DFT results

We ran GFN1-xTB (tight binding) on Ti7NbC4 [R3m] (-1.2% biaxial strain in the (10-10) plane) and found that its elastic strain energy is 3.207 meV per atom and its average of the two in-plane principal stresses (tension taken as positive) is -4.219 GPa.

When trigonal LiNbO₂ [P3̄m1, #164] is calculated with DFT (PBEsol), the near-Fermi-level density of states (DOS, window half-width ≈ 0.4 eV) is 0.298 states/eV per atom and the configurational energy (P63/mmc ordering taken as zero) is 506.0 meV per atom.

We ran DFT (PBE) on orthorhombic ordered K₀.₅Rb₁.₅NiO₂ [Amm2, #38] ((001)-plane biaxial strain: +1.2%) and found that its largest single-site spin moment (m_max) is 1.181 μ_B, its elastic strain energy is 0.935 meV per atom and its average of the two in-plane principal stresses (tension taken as positive) is 0.474 GPa.

When Ga4AlP5 [I-4] is calculated with HSE06@PBE, the theoretical VBM–CBM gap is 2.3 eV.

When tetragonal PbBr₂ [P4₂/mnm, #136] ((001)-plane biaxial strain: +0.5%) is calculated with MACE-MPA-0+D3(BJ) (machine-learned potential), the V/N is 38 Å³/atom. As measured, unstrained PbBr2 (Pnma) has a volume of 30.32 Å³/atom (diffraction).

We ran RPBE on W2Mo2Ge3Si5 [Amm2] (remark: doubtful: it includes the strain energy of another functional's geometry) and found that its heat of formation is -0.2 eV/atom.

When trigonal GeSb₄Te₇ (+2.4% biaxial strain parallel to (0001), zero out-of-plane strain) is calculated with rVV10, the mean NN distance is 3.110 Å, the shortest Ge–neighbor distance in the first coordination shell is 3.104 Å and the longest Ge bond length in the first coordination shell is 3.104 Å.

We ran DFT (PBEsol) on NiAs-type BiPt [P6₃/mmc, #194] and found that its theoretical density is 14.82 g/cm³, its mean NN distance is 2.805 Å, its lattice parameter a is 4.366 Å, its unit-cell parameter c is 5.483 Å and its mean Pt-site bond distance (CN = 8) is 2.837 Å. In the lab, it shows a = 4.315, c = 5.49 Å (NiAs type, powder, 298 K, X-ray diffraction).

When cubic Cs₃AlF₆ (ε_[110] = +0.5%, uniaxial) is calculated with DFT (PBEsol), the theoretical density is 4.572 g/cm³, the mean NN distance is 2.212 Å, the shortest Cs–neighbor distance in the first coordination shell is 2.782 Å, the longest Cs bond length in the first coordination shell is 3.312 Å and the average strain perpendicular to the loading direction is -0.217 %.

When Pt2Sn3 [P63/mmc] is calculated with DFT (r2SCAN) (remark: doubtful: it includes the strain energy of another functional's geometry), the heat of formation is -0.5 eV/atom.

We ran LAK on δ-TaN [Fm-3m] and found that its incompressibility is 332 GPa. As measured, TaN (P-6m2) has a bulk modulus of 351 GPa (powder, in situ high-pressure X-ray diffraction).

When triclinic CuH₄NiO₄ [P1̄, #2] is calculated with hybrid DFT (HSE06), the largest single-site spin moment (m_max) is 1.745 μ_B.

We ran DFT (PBE) on trigonal LaYAl₂O₆ [P3̄m1, #164] and found that its CBM effective mass is 0.40 m_0.

We ran PBE0 on trigonal Cu₂ScGaO₄ [P3̄m1, #164] and found that its theoretical VBM–CBM gap is 3.1 eV.

When β-V₂H [C2/m, #12] (+3% biaxial strain parallel to (001), zero out-of-plane strain) is calculated with DFT (PBE), the near-Fermi-level density of states (DOS, window half-width ≈ 0.2 eV) is 0.771 states/eV per atom, the average electron speed at the Fermi level is 3.159 10⁵ m/s, the elastic strain energy is 20.11 meV per atom and the average of the two in-plane principal stresses (tension taken as positive) is 11.01 GPa.

We ran PBE+D3(BJ) on tetragonal SnCuO₂ [P4mm, #99] (remark: doubtful) and found that its theoretical density is 5.723 g/cm³ and its unit-cell parameter c is 4.225 Å.